[r2SCAN] WYSbO6 (No. 19), (010) surface: IP = 5.95 eV
[r2SCAN] oxovanadium(V) phosphate (VO(PO4)) (No. 85): calculated electronic band gap = 2.30 eV
[r2SCAN] BeGa2SiN4 (Pna21), (210) surface: surface energy = 1.88 J/m2
[r2SCAN] Fe3Pa (No. 194): calculated density = 11.15 g cm⁻³, energy relative to competing phases = 189 meV/atom, cohesive energy Ec = 4.92 eV per atom, Fermi-level density of states = 0.86 per eV per atom
[HSE06+D3] BiBS3 (No. 148): calculated minimum direct band gap = 1.67 eV, calculated band gap with SOC = 1.13 eV, calculated density = 4.87 g cm⁻³, energy relative to competing phases = 130 meV/atom
[r2SCAN+rVV10] SnMgLi2Se4 (No. 10): shear modulus G = 32 GPa, E = 78 GPa
[HSE06] La7YO12 (C2/c): cell volume per atom = 17.8 Å³ per atom
[r2SCAN] hafnium nickel stannide (HfNiSn) (No. 131): cell volume per atom = 19.1 Å³ per atom [experiment: HfNiSn (F-43m): volume = 18.77 Å³/atom (diffraction)]
[r2SCAN] Y2RuRh (Fm-3m), (111) surface: surface energy = 1.69 J/m2
[r2SCAN] Nb15O37 (No. 12): calculated density = 4.51 g cm⁻³, energy relative to competing phases = 2 meV/atom, Fermi-level density of states = 0.11 per eV per atom
[HSE06] KH2N3O9 (No. 1): calculated minimum direct band gap = 4.80 eV
[r2SCAN] V16GaMg30CuO72 (No. 143): lightest principal electron mass = 23.51 mₑ, m*e along the heaviest axis = 44.83 mₑ, energy of the next band above the CBM at the same k-point, relative to the CBM = 0.08 eV, minimum interband spacing to the next-higher band over near-edge electron states = 0.06 eV, abs(Ec↑ − Ec↓) = 0.00 eV, VB1–VB2 splitting at the VBM = 0.00 eV
[an optimally tuned hybrid (PBE-based)] La2TlKSe4 (No. 10): tuned short-range Hartree–Fock exchange fraction = 32.3 %, spatial spread of the Wannier orbital on which the hybrid functional is tuned = 3.84 Å²
[r2SCAN] In3Hf6N4 (R3m): cell volume per atom = 15.7 Å³ per atom
[r2SCAN] FeSi-type osmium monosilicide: calculated density = 13.46 g cm⁻³, energy relative to competing phases = -2 meV/atom, cohesive energy Ec = 6.77 eV per atom [experiment: density = 13.71 g/cm³ (FeSi type)]
[r2SCAN] trivanadium heptaoxide (V3O7) (No. 129): cell volume per atom = 11.5 Å³ per atom